First-principles data

## ScAuGe (P63mc), neutral antisite scandium on the germanium sublattice, supercell of 36 atoms
PBEsol results
remark: doubtful: the average over energy may be far from the value at the Fermi level itself, and can even change the other way
D(E) averaged from about 0.4 eV below to about 0.4 eV above EF: 0.309 states/eV per atom

## ScVSi4 (F222), (110) surface, 4.1 Å film
PET-OMat-S (machine-learned potential) results
E_surf: 1.12 J/m^2

## Cd3HgZnTe5 (Cm)
PBEsol results
unit-cell edge length a: 15.01 Å
unit-cell edge length b: 4.528 Å
c lattice constant: 11.10 Å
crystal density: 6.272 g/cm^3
mean nearest-neighbor separation: 2.738 Å
∠(a, c) of the conventional cell: 119.4 degrees

## HfNbN2 (Pmma)
PBEsol results
D(E) averaged from about 0.4 eV below to about 0.4 eV above EF: 0.397 states/eV per atom

## MgSnGeSiN4 (P1)
SevenNet-0 (machine-learned potential) results
remark: doubtful: the cell and its end members may not have kept one structure
excess enthalpy over a mechanical mixture of Pc Mg2GeSiN4 and Pc Sn2GeSiN4: 101.5 meV/atom

## ice VIII (dihydrogen monoxide)
PBE0@PBE results
calculated widest band gap in the vicinity of the Fermi level: 8.094 eV
calculated energy gap between occupied and unoccupied states: 8.094 eV
expt.: H2O (ice, P63/mmc): optical gap = 7.4 eV (ultraviolet absorption edge)

## Ge7Si (P3m1), neutral Ge vacancy (site 3 of 7), 32-atom cell
PBEsol results
average outward displacement of the defect's nearest neighbors: -0.588 Å
greatest distance moved by any host atom: 2.089 Å

## TiGe (P63/mmc), (0001) surface, 12.7 Å film
PBE results
electron work function: 4.52 eV

## rutile germanium(IV) oxide, (101) surface plane, film thickness 12.1 Å
HSE06@PBE results
calculated Eg (direct): 3.633 eV
expt.: bulk GeO2 (rutile, P42/mnm): band gap = 4.68 eV (10 K, optical absorption)

## Bi2Sb2SeTe2S3, silicon-for-antimony substitution (3-fold site) in a sheet, 25% Si substitution
r²SCAN results
electron affinity χ: 4.81 eV

## rock-salt calcium monotelluride (Fm-3m), (110) surface plane, film thickness 6.7 Å
HSE06 results
IP: 4.35 eV

## LaSO (Cmce)
SevenNet-l3i5 (machine-learned potential) results
E_f: -2.66 eV per atom